Calculations on tetragonal SnC3 (P-4m2, no. 115) (uniaxial [001] strain of +1.6%) with GGA-PBE (remark: doubtful: the gap is so narrow that the bands may be crossed or inverted) yield a computed minimum direct band gap of 0.520 eV.
Calculations on monoclinic ordered PtNiGe0.5Si1.5 (Pm, no. 6) (under biaxial strain of +1.6% in the (001) plane) with revPBE yield a density of electronic states g(E) within roughly 0.2 eV on either side of the Fermi level of 0.322 states/eV per atom.
With HSE06@PBE, we obtain for monoclinic ordered Ga0.5Al1.5O3 (Cm, no. 8) a computed band gap of 5.7 eV. Experiment gives Ga0.5Al1.5O3 (alloy, R-3c) a band gap of 7.88 eV (film, XPS energy-loss onset).
With PBE+U, we obtain for cubic KTl2FeF6 (Fm-3m, no. 225) an atomic volume of 18 Å³/atom.
Calculations on Re3C (Cmcm) with GGA-PBEsol yield a formation enthalpy of 0.1 eV atom⁻¹.
Calculations on Mg3HgSTe3 (Pmm2) (+0.5% uniaxial strain along [100]) with GGA-PBE yield a conduction-band effective mass of 0.16 mₑ.
With DFT-LDA, we obtain for half-Heusler TaFeSb (F-43m) (remark: without LO-TO splitting) a highest optical phonon frequency at Γ of 283 cm-1.
With MACE-MPA-0 (machine-learned potential), we obtain for TaOS (Pmn21) an atomic volume of 16 Å³/atom.
With HSE06@PBE, we obtain for orthorhombic hafnium germanate (Cmmm, no. 65) a computed minimum direct band gap of 3.423 eV.
With optB86b-vdW, we obtain for rhombohedral GaAlO3 (R-3, no. 148) (remark: doubtful: it includes the strain energy of another functional's geometry) a formation enthalpy of -2.7 eV atom⁻¹.
Calculations on hexagonal MoRu (P-6m2, no. 187) with vdW-DF-cx yield a density of electronic states g(E) within roughly 0.2 eV on either side of the Fermi level of 0.904 states/eV per atom, a mean Fermi velocity ⟨vF⟩ of 5.085 10⁵ m/s and a ΔE (vs. P-3m1 phase) of -57.93 meV atom⁻¹.
With HSEsol, we obtain for CuPbF6 (P-1) (+1.5% shear strain between [001] and [100]) a maximum atom-resolved spin moment of 0.848 μB.